Al (Fm-3m) by PET-OMat-S (machine-learned potential) => bulk modulus B_0 76 GPa; vs experiment: bulk modulus 75 GPa (adiabatic)
TiSiO4 (P2), +3% uniaxial strain along [001], other dimensions held by PBEsol => lowest zone-center optical phonon frequency (negative if imaginary) 34.16 cm^-1
cuprite-type Ag2O by PBE => cell volume per atom 18.8 Å^3/atom; vs experiment: volume 17.98 Å³/atom (diffraction)
orthorhombic HfO8Zr3 (Pmmm) by PBEsol => cell volume per atom 10.8 Å^3/atom
Tb2Ni2Cd (P4/mbm) by PBE (remark: 4f levels left out) => theoretical E_g sampled on the k-grid (possibly larger than the full-zone gap, set to 0 when less than 0.1 eV) 0.00 eV
monoclinic S8Sn3V (P2/m), uniaxial strain ∥ [100]: -1.5% by PBE+D3(BJ) => electronic density of states near the Fermi level (within about 0.4 eV) 0.316 states/eV per atom, spin polarization near the Fermi level 51.42 %, largest local spin magnetic moment μ_spin 0.767 μB, strain energy 1.785 meV atom⁻¹, uniaxial normal stress (compression negative) -1.807 GPa
tetragonal LaMnZn2 (P4/mmm) by LDA (VWN) => total magnetic moment per atom 0.79 μ_B/atom
rhombohedral Ga5N6Sc (R3) by MACE-MPA-0+D3(BJ) (machine-learned potential) (remark: without LO-TO splitting) => ω_max(Γ) 659 cm^-1
hexagonal GeMn3 (P6_3/mmc), under biaxial strain of +2.4% in the (10-10) plane by PBE => cell volume per atom 12.4 Å^3/atom
orthorhombic Hg7SSe6 (Imm2) by MACE-MPA-0 (machine-learned potential) => bulk modulus B_0 40 GPa
MoSe2, freestanding sheet, uniaxial ΔL/L_0 = +2% along the in-plane direction orthogonal to a shortest lattice vector by optB86b-vdW => electron affinity χ 4.08 eV
cubic CdSnZn2 (F-43m) by PW91 => mean carrier speed at the Fermi energy 10.68 10⁵ m/s
cubic AlO3Sc (Pm-3m) by PBE => hole eff. mass (directional harmonic avg.) 0.646 m0, polycrystalline shear modulus in the Voigt-Reuss-Hill approximation 130.5 GPa, E_VRH 322.4 GPa, elastic constant C11 386.2 GPa, elastic constant C12 111.2 GPa; vs experiment: AlO3Sc (perovskite, Pnma): shear modulus 140 GPa (isotropic aggregate value)
Zn2PBr, sheet by PBE0@PBE => theoretical E_gap 2.02 eV
tetragonal InN2Sc (P4/mmm) by PBE0+D3(BJ) (remark: doubtful: it includes the strain energy of another functional's geometry) => ΔE vs. R-3m order 30.72 meV atom⁻¹
S4Se2Sn3, freestanding sheet, biaxially strained in plane by +1.5% by HSE06@PBE (remark: doubtful) => ionization energy 6.74 eV
monoclinic Al3Au2Ga3Ir2 (Pm), uniaxial strain ∥ [001]: +0.8% by PET-MAD-S 1.6 (machine-learned potential) => strain energy 0.541 meV atom⁻¹, uniaxial normal stress (compression negative) 1.317 GPa
monoclinic Ga3O6Sc (Cm), under biaxial strain of +3% in the (001) plane by r²SCAN => longest O bond length in the first coordination shell 2.057 Å, ε_zz (z normal to the (001) plane) -1.948 %
tetragonal Cs3O8Ta (I-42m) by PBEsol => theoretical direct gap E_g,dir 3.418 eV
MgSiAs2 (R-3m) by MACE-MPA-0 (machine-learned potential) => cell volume per atom 18.8 Å^3/atom
orthorhombic AsCaISr (Pmm2), under biaxial strain of -0.5% in the (001) plane by r²SCAN => a-axis lattice constant 4.861 Å, lattice parameter b 4.954 Å, cell length c 7.403 Å, density 3.070 g cm⁻³, mean distance to the closest neighbouring atom 2.943 Å, min. Ca–1NN distance 2.789 Å
orthorhombic Ni6Pd (Immm), under biaxial strain of +1.6% in the (010) plane by PBE => theoretical E_gap 0.00 eV
WMoN2 (P63/mmc), +3% uniaxial strain along [1-100] by PBEsol => electronic density of states near the Fermi level (within about 0.2 eV) 0.364 states/eV per atom, uniaxial normal stress (compression negative) 14.67 GPa
hexagonal AgCaP (P-62m) by LDA (remark: doubtful: it includes the strain energy of another functional's geometry) => E_f -0.83 eV per atom
monoclinic Al3GaIn2N6 (Cm) by PBE => cell volume per atom 12.5 Å^3/atom
orthorhombic Pb2SSe (Pmm2) by PET-MAD-S 1.6 (machine-learned potential) => E_f -0.69 eV per atom
tetragonal GeMoPd (P4/nmm) by PET-MAD-S 1.6 (machine-learned potential) => E_f -0.10 eV per atom
Ga4Al2P5As (Cm) by PBEsol (remark: doubtful) => electron effective mass m* 0.16 m0
trigonal C4Si3Ta (P3m1) by GFN1-xTB (tight binding) => bulk modulus B_0 179 GPa
tetragonal KLaO6Ti2 (P4/mmm), under biaxial strain of -2.4% in the (001) plane by AM05 (remark: doubtful) => electron effective mass m* 0.58 m0
orthorhombic BrCd4PTe2 (Pmm2) by GLLB-SC => electron effective mass m* 0.11 m0
cubic AgF6FeK2 (Fm-3m), constrained to the K2AgTlF6 lattice by PBEsol => mean distance to the closest neighbouring atom 2.272 Å, ⟨d_NN⟩ (Fe site, 6-fold coordination) 1.981 Å